tetragonal WSi₂; HSE06; ΔH_f -0.4 eV atom⁻¹ [observed: formation enthalpy = -93.5 kJ/mol (298 K)]
NaCl-type DyAs; HSE06; ΔH_f -1.8 eV atom⁻¹ [observed: formation enthalpy = -78.1 kcal/mol (NaCl structure)]
C15 ZrCr₂ (#227); optB88-vdW; ΔH_f 0.0 eV atom⁻¹
fluorite-type SrCl₂; PBE; ΔH_f -2.5 eV atom⁻¹ [observed: formation enthalpy = -828.7 kJ/mol, or -2.863 eV/atom (298 K, experimental value from the JANAF tables)]
chalcopyrite AgInTe₂; revPBE+D3; ΔH_f -0.1 eV atom⁻¹ [observed: formation enthalpy = -123 kJ/mol, or -0.3187 eV/atom]
ZrB12 (Fm-3m); r2SCAN+D3; ΔH_f -0.2 eV atom⁻¹
orthorhombic Cr₃C₂; optB86b-vdW; ΔH_f -0.2 eV atom⁻¹ [observed: formation enthalpy = -88.8 kJ/mol (orthorhombic, 298 K)]
Ba₂BiInSe₅ (#36); r2SCAN+rVV10, corrected for spin-orbit coupling; ΔH_f -1.4 eV atom⁻¹
K4Ge(P2S6)2 (C2/c); optB88-vdW; ΔH_f -0.7 eV atom⁻¹
InI (#63); MACE-MPA-0 (a learned potential that was trained on PBE), at its own relaxed structure and not DFT's; ΔH_f -0.5 eV atom⁻¹ [observed: formation enthalpy = -27.8 kcal/mol (298 K)]
Tl2TeI6 (P21/c); PBE; ΔH_f -0.4 eV atom⁻¹
TiS₃ (#11); r2SCAN+rVV10; ΔH_f -1.2 eV atom⁻¹
cubic perovskite CsCaCl3 (Pm-3m); HSE06+D3; ΔH_f -2.6 eV atom⁻¹
tetragonal scheelite BiVO₄ (#88); HSEsol; ΔH_f -2.0 eV atom⁻¹
Rb₂ZrF₆ (#164); r2SCAN; ΔH_f -3.7 eV atom⁻¹
Ba3Ta2Se9 (P21/c); BEEF-vdW; ΔH_f -1.3 eV atom⁻¹
La₄Cu₆MnS₁₀ (#2); PBEsol; ΔH_f -1.2 eV atom⁻¹
scheelite SrWO4 (I41/a); r2SCAN, corrected for spin-orbit coupling; ΔH_f -2.9 eV atom⁻¹ [observed: formation enthalpy = -1639 kJ/mol (298 K, Barin's thermochemical tables)]
Ni₂TiAl (#225); r2SCAN+D3; ΔH_f -0.6 eV atom⁻¹
PbTaSe₂ (#187); PBE; ΔH_f -0.7 eV atom⁻¹
half-Heusler LiCdP (#216); r2SCAN+rVV10; ΔH_f -0.6 eV atom⁻¹
Ag2MoI4O14 (C2/c); revTPSS; ΔH_f -0.5 eV atom⁻¹
cubic KTaO₃; RPBE; ΔH_f -2.5 eV atom⁻¹ [observed: formation enthalpy = -1408 kJ/mol (perovskite, powder, calorimetry)]
L10 MnPt; PET-OMat (a learned potential that was trained on PBE), at its own relaxed structure and not DFT's; ΔH_f -0.3 eV atom⁻¹
zinc-blende CdSe; r2SCANh; ΔH_f -0.8 eV atom⁻¹ [observed: CdSe (α, P63mc): formation enthalpy = -0.7068 eV/atom (298.15 K, emf)]
LiBa₄Ga₅Se₁₂ (#114); BEEF-vdW; ΔH_f -1.3 eV atom⁻¹
olivine Co₂SiO₄; vdW-DF3-opt2; ΔH_f -1.6 eV atom⁻¹ [observed: formation enthalpy = -1411 kJ/mol (orthorhombic)]
cubic Laves phase LuAl₂ (#227); r2SCAN; ΔH_f -0.6 eV atom⁻¹
Cs2PdSe8 (I41/acd); HSE06; ΔH_f -0.6 eV atom⁻¹
Eu₂W₃O₁₂ (#15); HSE06, corrected for spin-orbit coupling; ΔH_f -2.5 eV atom⁻¹
defect chalcopyrite HgIn₂Se₄; r2SCAN0; ΔH_f -0.7 eV atom⁻¹
SrMgF₄ (#4); r2SCAN; ΔH_f -4.0 eV atom⁻¹